First-principles data

Sn3MgCs2Se8 (P212121); rVV10; lattice constant a 7.988 Å; b-axis lattice constant 12.654 Å; unit-cell edge length c 18.727 Å; vs experiment: a = 7.905, b = 12.766, c = 18.474 Å (293 K, diffraction, on the paper's own axes)
wolframite-type magnesium molybdate (P2/c); GGA-PBE; high-frequency relative permittivity 4.76
CeS (cerium monosulfide) (Fm-3m); BEEF-vdW; formation energy from the elements -2.1 eV/atom; vs experiment: formation enthalpy -459.4 kJ/mol (298 K)
zincospiroffite (Zn2Te3O8); RPBE (remark: it relaxed far from the starting structure); formation energy from the elements -1.0 eV/atom; vs experiment: formation enthalpy -1722 kJ/mol, or -1.373 eV/atom (powder, 298.15 K, acid-solution calorimetry in 5 N HCl)
pyrope (Al2Mg3Si3O12); BLYP; bulk elastic modulus 143 GPa; vs experiment: bulk modulus 175 GPa (garnet, adiabatic)
413 MAX phase Ti4AlN3; HSE; volume per atom 11 A^3/atom; vs experiment: volume 11.33 Å³/atom (diffraction)
perovskite barium zirconium sulfide; revPBE+D3; theoretical direct band gap 1.04 eV; vs experiment: band gap 1.94 eV (powder)
Cs3Sb2Br9 (P-3m1); B3LYP; lattice constant a 8.329 Å; unit-cell edge length c 10.091 Å; vs experiment: a = 7.902, c = 9.712 Å (layered vacancy-ordered perovskite, 300 K, powder XRD)